Q: What does PET-OMat-S+D3(BJ) (machine-learned potential) give for monoclinic InGaSe₂Te in Cm, no. 8?
A: The bulk modulus is 27 GPa.

Q: What does BEEF-vdW give for tetragonal CaLa₃Fe₄C₄ in I4mm, no. 107?
A: The average DOS within approximately ±0.4 eV of the Fermi level is 0.987 states/eV per atom and the mixing energy relative to CaFeC and LaFeC in the P4/nmm structure is 6.470 meV/atom.

Q: What does DFT (r2SCAN) give for rhombohedral KScSe₂ in R3m, no. 160?
A: The εs is 13.6.

Task: estimate the PET-OMAD-S (machine-learned potential) result for monoclinic BiGaS₃ in P2₁/m, no. 11 (remark: without LO-TO splitting).
Answer: maximum zone-center phonon frequency (no LO-TO splitting) 399 1/cm

Q: What does rev-vdW-DF2 give for HfTaIn4 in P4/mmm (-2% biaxial strain in the (001) plane)?
A: The average DOS within approximately ±0.2 eV of the Fermi level is 0.425 states/eV per atom, the E_strain is 10.40 meV/atom and the average in-plane stress (tensile positive) is -3.965 GPa.

Q: What does r2SCAN+D3(BJ) give for alpha-quartz GeO2 in P3121 (+3% biaxial strain in the (0001) plane)?
A: The lowest Γ-point phonon frequency excluding acoustic modes (imaginary reported as negative) is 112.7 1/cm, the relative permittivity εr (electronic contribution, averaged over directions) is 2.904, the long-wavelength index of refraction (isotropic average) is 1.704 and the Δn (ne − no) is 0.012.
In the lab, unstrained GeO2 (P42/mnm) shows an electronic permittivity of 4.4 (along c). In the lab, unstrained GeO2 (crystalline, 4-coordinated Ge, P3121) shows a refractive index of 1.708 (at 589 nm, mean over crystal directions if anisotropic). In the lab, unstrained GeO2 (hexagonal, P3121) shows a size of the birefringence of 0.04.

Task: estimate the AM05 result for rutile SnO2 in P42/mnm (-0.8% uniaxial strain along [110]).
Answer: E_strain 0.924 meV/atom and uniaxial normal stress (compression negative) -2.643 GPa

Task: estimate the DFT (LDA) result for trigonal Mg₂Hg₂Se₃Te in P3m1, no. 156.
Answer: E_f -0.63 eV atom⁻¹

Q: What does DFT (PBEsol) give for tetragonal Pd₅Ag in P4/mmm, no. 123?
A: The average DOS within approximately ±0.2 eV of the Fermi level is 1.639 states/eV per atom, the unscreened plasma energy averaged over polarisation directions is 5.573 eV, the unscreened plasma energy in the basal plane is 5.906 eV, the c-axis unscreened plasma energy is 4.837 eV, the orientation-averaged ρλ product is 7.319 10⁻¹⁶ Ω m² and the basal-plane ρλ is 6.098 10⁻¹⁶ Ω m².

Q: What does AM05 give for tetragonal TiRh₂Al₃ in P4/mmm, no. 123 ((001)-plane biaxial strain: +0.75%)?
A: The cell volume per atom is 14.1 A^3/atom.

Task: estimate the MS0 result for SrNi2Si2 in I4/mmm (-1.2% biaxial strain in the (001) plane).
Answer: cell volume per atom 16.5 A^3/atom

Q: What does HSE06@PBE give for CaMg2Sb2 in P-3m1 (at 4 GPa)?
A: The calculated band gap is 1.15 eV.

Task: estimate the CAM-B3LYP result for MgTe in R-3m (-1% uniaxial strain along [11-20]).
Answer: calculated band gap 5.46 eV
Experimentally, unstrained MgTe (phase not stated) has a band gap of 3.49 eV.

Q: What does r2SCAN+SOC give for trigonal Zr₃VIn₂C₂ in P3m1, no. 156?
A: The E_f is -0.71 eV atom⁻¹.

Task: estimate the HISS+SOC result for tetragonal TiPdCu in I4mm, no. 107 (in the unit cell of HfPdCu).
Answer: calculated band gap 0.00 eV

Task: estimate the PET-OMat-S (machine-learned potential) result for orthorhombic TiCuZnGa in Pmmm, no. 47.
Answer: shear modulus (VRH average) 48.19 GPa, Hill-averaged Young's modulus 126.6 GPa, Hill-averaged Poisson ratio 0.314, polycrystalline longitudinal sound velocity 5.022 km/s, isotropic aggregate VS 2.618 km/s and Debye temperature ΘD from the average sound velocity 357.2 K

Q: What does PET-OMAD-S+D3(BJ) (machine-learned potential) give for rhombohedral TeSeO₆ in R3̄, no. 148 (uniaxial strain ∥ [0001]: +1.2%)?
A: The E_strain is 0.895 meV/atom and the uniaxial normal stress (compression negative) is 2.230 GPa.

Task: estimate the DFT (r2SCAN) result for tetragonal SrAuSi₃ in I4mm, no. 107.
Answer: E_f -0.38 eV atom⁻¹

Task: estimate the DFT (PBEsol) result for monoclinic Rb₂CsKAg₄S₄ in C2/m, no. 12 ((100)-plane biaxial strain: +1%) (remark: without LO-TO splitting).
Answer: maximum zone-center phonon frequency (no LO-TO splitting) 267 1/cm

Task: estimate the DFT (r2SCAN) result for rhombohedral Ag₅Sn in R32, no. 155.
Answer: crystal density 9.986 g/cm³, average distance from each atom to its closest neighbor 2.940 angstrom, lattice constant a 5.114 angstrom, cell length c 14.49 angstrom and average nearest-neighbor distance at the 12-coordinate Sn site 2.956 angstrom

Task: estimate the r2SCAN+D4 result for rhombohedral KHF₂ in R3̄m, no. 166.
Answer: εs 4.9

Q: What does DFT (r2SCAN) give for Sc3RuAg2 in P4/mmm (+2% uniaxial strain along [001], other dimensions held)?
A: The lowest Γ-point phonon frequency excluding acoustic modes (imaginary reported as negative) is 73.43 1/cm.

Task: estimate the DFT (PBEsol) result for orthorhombic Ti₂CN in Pmma, no. 51.
Answer: electron-phonon interaction constant lambda 0.698 and mean free path le of conduction electrons at 300 K 3.978 nm

Task: estimate the EAM (force field) result for Ta4W3 in I4/mmm.
Answer: lowest Γ-point phonon frequency excluding acoustic modes (imaginary reported as negative) 70.26 1/cm

Q: What does hybrid DFT (HSE06) give for Ti2AlC in R3m?
A: The E_f is -0.82 eV atom⁻¹.

Task: estimate the DFT (PBEsol) result for orthorhombic K₂Li₂SnTe₄ in Fmm2, no. 42 ((001)-plane biaxial strain: +1.2%).
Answer: E_strain 1.161 meV/atom and average in-plane stress (tensile positive) 0.494 GPa

Task: estimate the r2SCAN+D3(BJ) result for FrLiHgS2 in I-4m2.
Answer: E_f -1.09 eV atom⁻¹

Task: estimate the DFT (r2SCAN) result for trigonal GaAlBAs₃ in P3m1, no. 156 (at 10 GPa) (remark: doubtful: two programs disagree under PBEsol).
Answer: lattice thermal conductivity (κxx + κyy + κzz)/3 at 300 K 38.05 W/(m K), lattice thermal conductivity perpendicular to the c axis at 300 K 43.43 W/(m K), phonon thermal conductivity along the c-axis at 300 K 27.30 W/(m K) and mean κ_lat of the monoisotopic crystal at T = 300 K 38.73 W/(m K)

Task: estimate the RPA@r2SCAN result for monoclinic Ge₂SSe₃ in Cm, no. 8 (remark: doubtful: it includes the strain energy of another functional's geometry).
Answer: E_f -0.29 eV atom⁻¹

Q: What does AM05 give for trigonal VCrC in P3m1, no. 156?
A: The average DOS within approximately ±0.2 eV of the Fermi level is 0.546 states/eV per atom and the average band velocity magnitude at EF is 3.580 10⁵ m/s.

Q: What does SevenNet-l3i5 (machine-learned potential) give for tetragonal CaRhNiSi₂ in I4̄m2, no. 119?
A: The lowest Γ-point phonon frequency excluding acoustic modes (imaginary reported as negative) is 145.7 1/cm.

Q: What does rev-vdW-DF2 give for orthorhombic Sn₂CN₄ in Aea2, no. 41?
A: The calculated band gap is 1.70 eV.